crystal  symmetry  case  functional  remark  result  measured
BrCl$_{2}$IMn$_{2}$  Cm  neutral Cl vacancy (site 1 of 2), 24-atom cell  LDA  doubtful: the moment doesn't fit the electron count, so bands are partly filled on this k-mesh  calculated widest gap in the density of states around E$_{F}$ 0.830 eV; calculated gap between the highest occupied and lowest unoccupied levels 0.000 eV  -
Ga$_{3}$In$_{5}$P$_{8}$  Cm  substitutional Pb impurity at the In site (site 3 of 5), 1 in 15  mBEEF  -  calculated widest gap in the density of states around E$_{F}$ 0.790 eV; calculated gap between the highest occupied and lowest unoccupied levels 0.000 eV  -
Ruddlesden-Popper Sr2TiO4  I4/mmm  Co substituting for Ti, 1 in 5  HSE  doubtful  calculated widest gap in the density of states around E$_{F}$ 2.317 eV  undoped Sr2TiO4 (I4/mmm): band gap 3.52 eV (powder, 295 K, diffuse reflectance)
Cs$_{2}$Se$_{3}$Zr  Cmcm  -  HISS+SOC  -  calculated widest gap in the density of states around E$_{F}$ 2.557 eV; calculated gap between the highest occupied and lowest unoccupied levels 2.557 eV  -
Ag$_{3}$Cl$_{4}$Li  I$\bar{4}$2m  substitutional S impurity at the Cl site, 6.25% S  optB88-vdW  doubtful  calculated widest gap in the density of states around E$_{F}$ 1.693 eV  -
CdO$_{2}$Sn  P1  -  DD-r2SCANH  -  calculated widest gap in the density of states around E$_{F}$ 2.573 eV; calculated gap between the highest occupied and lowest unoccupied levels 2.573 eV  -
Cd$_{2}$HgMg$_{3}$Te$_{6}$  P3m1  -  r²SCAN  -  calculated widest gap in the density of states around E$_{F}$ 0.948 eV; calculated gap between the highest occupied and lowest unoccupied levels 0.948 eV  -
weberite Ca$_{2}$O$_{7}$Sb$_{2}$  -  substitutional Ir impurity at the Sb site (site 1 of 2), 1 in 8  GGA-PBEsol  -  calculated widest gap in the density of states around E$_{F}$ 0.598 eV; calculated gap between the highest occupied and lowest unoccupied levels 0.598 eV  undoped Ca2O7Sb2 (weberite, Imma): band gap 3.9 eV